GGA-PBEsol predicts that orthorhombic RuPd2Pt3Si3 (Amm2) has a density of states within about 0.2 eV of the Fermi level of 0.450 states/eV per atom. GGA-PBEsol gives WC-type VN (ε_[1-100] = +3%, uniaxial) a density of states within about 0.2 eV of the Fermi level of 0.166 states/eV per atom, an energy relative to the unstrained cell of 13.18 meV/atom and a uniaxial stress, positive in tension of 16.94 GPa. When TaN (P6/mmm) is measured, the volume is 11.31 Å³/atom (diffraction). PET-OMat-S (machine-learned potential) gives δ-TaN (Fm-3m) a volume of 11 Å³ per atom. PBE+D3(BJ) predicts that monoclinic ordered W0.5Mo0.5SSe (Cm) (+1.6% strain along [010], no Poisson relaxation) has a lowest optical phonon at the zone centre (negative if imaginary) of 114.2 cm⁻¹, a mean electronic relative permittivity of 13.19 and a long-wavelength refractive index (mean over directions) of 3.631. Measurements on Se (P3221) at ambient pressure find a volume of 27.10 Å³/atom (diffraction). PBE+D3(BJ) predicts that trigonal Se (P3_221) (at a pressure of 1.5 GPa) has a volume of 23 Å³ per atom. In the lab, NiTi2 (cubic, Fd-3m) shows a formation enthalpy of -80.8 kJ/mol (298 K). GGA-PBEsol predicts that NiTi2 (Fm-3m) has an energy of formation of 0.1 eV per atom. GGA-PBEsol predicts that rhombohedral Li4Ru3NiO8 (R-3m) has a net moment of 0.4 μB per atom. PET-MAD-S 1.6 (machine-learned potential) gives hexagonal Ti2Al3C4 (P6_3/mmc) an energy of formation of -0.6 eV per atom. GGA-PBE predicts that tetragonal SnBi (I-4m2) has an energy of formation of 0.1 eV per atom. In the lab, NbSn0.3333 (alloy, Pm-3n) shows a formation enthalpy of -21.59 kJ/mol (298 K, Knudsen effusion mass spectrometry at high temperature). GGA-PBE predicts that cubic Nb3Sn (Pm-3m) has an energy of formation of 0.0 eV per atom. GGA-PBE gives orthorhombic ordered SnS0.5Se0.5 (Pmm2) (ε_[001] = -0.75%, uniaxial) a longest distance from Sn to its first shell of neighbours of 3.227 Å and a mean transverse strain of 0.181 %. TPSS predicts that orthorhombic ordered InAuSb0.5AsP0.5 (Pmm2) has a density of states within about 0.2 eV of the Fermi level of 0.400 states/eV per atom. PBE+D3(BJ) predicts that monoclinic ordered SnS0.6Se1.4 (Cm) has a volume of 25 Å³ per atom. GGA-PBEsol predicts that triclinic SiO2 (P1) (biaxially strained by -0.5% in the (001) plane) has a longest distance from Si to its first shell of neighbours of 1.652 Å and a strain normal to the (001) plane of 0.487 %. AM05 predicts that MoN (P63/mmc) has a density of states within about 0.2 eV of the Fermi level of 0.371 states/eV per atom. MACE-MPA-0 (machine-learned potential) predicts that monoclinic InGa2Al3N6 (Pm) has a volume of 12 Å³ per atom. GGA-PBEsol gives trigonal Hf2ZrMoN4 (P3m1) (biaxially strained by +1% in the (0001) plane) a volume of 12 Å³ per atom. GGA-PBE predicts that cubic TiIn (Pm-3m) (keeping the HfIn lattice) has a net moment of 0.5 μB per atom. As measured, PdSe (P42/mbc) has a volume of 19.50 Å³/atom (153 K, diffraction). GGA-PBEsol predicts that tetragonal PdSe (P4_2/m) has a volume of 20 Å³ per atom. In experiments on SnO2 (P42/mnm), the electron mass is 0.3 m_e (density-of-states). LDA gives SnO2 (P42/nmc) a mean electron mass of 0.14 electron masses. GGA-PBE predicts that monoclinic ordered Na0.25Li0.75Ta0.5Nb0.5O3 (Cm) (biaxially strained by +3% in the (001) plane) has an energy relative to the unstrained cell of 9.213 meV/atom and a mean in-plane stress, positive in tension of 3.347 GPa. r²SCAN predicts that a 2D sheet of Sc2BiSbSe4Te2 (strained -2% along both in-plane axes) (remark: doubtful) has an ionization potential of 4.5 eV. MACE-MPA-0 (machine-learned potential) predicts that ZrWSe5 (I4mm) (at 3 GPa) has a volume of 38 Å³ per atom. GGA-PBEsol predicts that PbSnSSe (R3m) (+0.8% biaxial strain in the (0001) plane) has a volume of 26 Å³ per atom. PBE+D3(BJ) predicts that trigonal WZrSSe3 (P3m1) (keeping the WMoSSe3 lattice) has a mean distance to the nearest neighbour of 2.531 Å and a mean distance from the Zr site to its 6 nearest neighbours of 2.567 Å. GGA-PBEsol gives rhombohedral ordered Cd0.5Zn0.5S (R3m) a volume of 22 Å³ per atom. GGA-PBE predicts that monoclinic LiScBi2O7 (C2) (remark: doubtful) has a mean electronic relative permittivity of 6.579 and a long-wavelength refractive index (mean over directions) of 2.565. AM05 gives SrZrO3 (Imma) a calculated band gap of 3.5 eV. When GaN (P63mc) is measured, the formation enthalpy is -130 kJ/mol, or -0.67 eV per atom (a quantity whose measured values have been debated). PET-OMAD-S+D3(BJ) (machine-learned potential) gives wurtzite GaN an energy of formation of -0.7 eV per atom. In experiments on FePt (P4/mmm), the ordered moment is 2.8 μB (for Fe, by neutron diffraction, on a bulk sample). LDA gives fct FePt (biaxially strained by +0.5% in the (001) plane) a density of states within about 0.2 eV of the Fermi level of 0.707 states/eV per atom, a mean Fermi velocity of 4.682 10⁵ m/s, a spin polarisation near the Fermi level of -20.58 %, a largest spin moment on one atom of 2.685 μB, an energy relative to the unstrained cell of 0.647 meV/atom and a mean in-plane stress, positive in tension of 1.849 GPa. PW91 predicts that monoclinic Ba2LaSbO6 (C2/m) has a calculated smallest direct gap of 3.206 eV. PBE+D3 predicts that cubic Na6CdI8 (Fm-3m) has a bulk modulus of 16 GPa.